Computed values

PBE gives monoclinic LuYLa2O6 (space group Pm) a theoretical smallest direct gap of 4.097 eV.
PBEsol gives tetragonal InLiO2 (at 10 GPa) a theoretical smallest direct gap of 2.903 eV.
Experimentally, unstrained WS2 (P63/mmc) has a smallest direct gap of 1.97 eV (spectroscopic ellipsometry). optB88-vdW gives WS2 (space group P63/mmc) (+3.6% biaxial strain in the (0001) plane, other dimensions held) a theoretical smallest direct gap of 1.368 eV.
Experiment gives Li3Sb (Fm-3m) a smallest direct gap of 3.1 eV (film, optical). HSE06@PBE gives hexagonal Li3Sb a theoretical smallest direct gap of 2.530 eV.
rSCAN predicts that tetragonal TiZrSr2O6 (space group P4/mmm) has a theoretical smallest direct gap of 2.837 eV.
PBE0 gives Mg3Zn3Ga4N8 (space group C2) (on the lattice of Mg3Zn3Al4N8) a theoretical smallest direct gap of 3.323 eV.
Measurements on MgZn2O3 (alloy, P63mc) find a band gap of 3.99 eV (film, optical transmission). HSE06@PBE gives MgZn2O3 (space group Pmm2) a theoretical smallest direct gap of 3.034 eV.
HSE06 predicts that cubic TiPbO3 (space group Pm-3m) has a theoretical smallest direct gap of 2.797 eV.
In the lab, unstrained SnS (orthorhombic, Pnma) shows a smallest direct gap of 1.3 eV (approximate). HSE06@PBE gives TlI-type SnS (-1.2% strain applied along the [001] axis) a theoretical smallest direct gap of 0.990 eV.
In experiments on unstrained SiO2 (P42/mnm), the optical gap is 8.75 eV (single crystal, 290 K, optical absorption threshold). HSE06@PBE predicts that high tridymite (SiO2) (strained +0.75% in shear between [0001] and [1-100]) has a theoretical smallest direct gap of 7.131 eV.
PBEsol predicts that Pb2TiSnO6 (space group Pmm2) has a theoretical smallest direct gap of 1.660 eV.
SCAN gives InScN2 (space group P3m1) (on the lattice of InAlN2) a theoretical smallest direct gap of 2.209 eV.